Formula; Space group; System; Functional; Result; measured
UTaO5; P222_1; -; r2SCAN+rVV10; "mean voltage with Li down to 0.05 V 0.66 V; capacity for Li down to 0.05 V 537 mAh/g; change of volume with Li down to 0.05 V 60 %"; -
NbMoC2; R-3m; -; r²SCAN; volume 10.8 Å³/atom; -
SrAlSiH; P3m1; -; r2SCANh; volume 19.1 Å³/atom; -
LuTaO4; I4_1/a; -; HSE; computed band gap 6.10 eV; -
KNa2Ag3As2; R-3m; -; HSE06, on r2SCAN's cells; HSE06 gap's slope with pressure -67.7 meV per GPa; -
KMoReO6; P4mm; -; r²SCAN; "density 6.14 g/cm³; cohesive energy 5.46 eV/atom; states at Fermi level 0.241 per eV per atom"; -
Cu2GaAlSe4; I-4; -; r²SCAN; electronic permittivity by r2SCAN 8.07; CuAl0.5Ga0.5Se2 (alloy, I-42d): electronic permittivity = 6.48 (single crystal, in the basal plane, from reflectivity at 3000-4000 cm-1, infrared reflectivity)
MnFe2O2F4; Pbcn; -; r2SCAN+U; "largest atomic moment 4.24 μB; magnetisation 0.00 T; lead of parallel spins over the best other order -170 meV per magnetic atom"; -
AgSbP2; I-42d; -; r2SCAN+rVV10; formation energy 0.21 eV/atom; -
Hg2As3I; C2/c; -; r2SCAN+D4; formation energy -0.13 eV/atom; -
BaLaFe2O6; P4/mmm; -; r2SCAN+U; formation energy -2.51 eV/atom; -
Ti3MoAs2; P21/m; -; r²SCAN; volume 15.8 Å³/atom; -
AgPa(BO3)2; R-3; -; HSE; computed least direct gap 4.22 eV; -
MgAg2Ga; Fm-3m; -; GGA-PBE; "shear modulus 19 GPa; Young's modulus 52 GPa"; -
Cs2NaCoI6; Fm-3m; -; r²SCAN; "density 4.68 g/cm³; energy above competing phases 112 meV/atom; cohesive energy 2.50 eV/atom"; -
Cs3RbPb4; Pmn21; -; an optimally tuned hybrid (PBE-based, with a spin-orbit correction); computed excess of the least direct gap over the band gap, by the optimally tuned hybrid 0.17 eV; -
CeNiSn; Pnma; -; r²SCAN; "density 8.13 g/cm³; energy above competing phases 27 meV/atom; cohesive energy 4.59 eV/atom; states at Fermi level 1.05 per eV per atom"; -
Mn2FeCo2; I4/mmm; -; r²SCAN; volume 12.1 Å³/atom; -
SrI2; R-3; -; r2SCAN+rVV10; "density 2.70 g/cm³; cohesive energy 3.49 eV/atom"; SrI2 (Pbca): density = 4549 kg/m³ (298 K), cohesive energy = 234.3 kcal/mol (298 K)
RhSi; P2_1/c; -; r²SCAN; volume 13.2 Å³/atom; volume = 13.04 Å³/atom (diffraction)
NbBe2C2; P-3m1; -; r²SCAN; volume 8.6 Å³/atom; -
LuAlB4; Cmmm; -; r²SCAN; volume 9.8 Å³/atom; volume = 9.88 Å³/atom (298 K, diffraction)
NiSnAs2O6; R3; -; r2SCAN+rVV10; "density 5.10 g/cm³; cohesive energy 4.60 eV/atom"; -
LiVO2; I4_1/amd; -; r2SCAN+U; magnetic moment 0.00 μB/atom; -
Sr2Mn3P3F; P4/nmm; transition: Néel; r2SCAN+rVV10 fit to orders, Monte Carlo; Néel temperature by the fit to orders 861 K; -
In(OH)F2; Cc; -; HSE; computed least direct gap 4.88 eV; -
Ag2MnF4; I4/mmm; -; r2SCAN+U; "density 5.59 g/cm³; energy above competing phases 106 meV/atom"; -
Rb2NiPdF6; P4/mmm; -; r2SCAN+U; volume 14.7 Å³/atom; -
KBeP; P6_3/mmc; -; GGA-PBE; magnetic moment 0.00 μB/atom; -
Gd6SnSb; Fm-3m; -; r²SCAN; "density 8.46 g/cm³; energy above competing phases 60 meV/atom; cohesive energy 4.33 eV/atom; states at Fermi level 0.85 per eV per atom"; -
H3BOF4; R3; -; GGA-PBE; formation energy -2.02 eV/atom; -
Zr2Pt2In; P4_2/mnm; -; r²SCAN; computed band gap 0.00 eV; -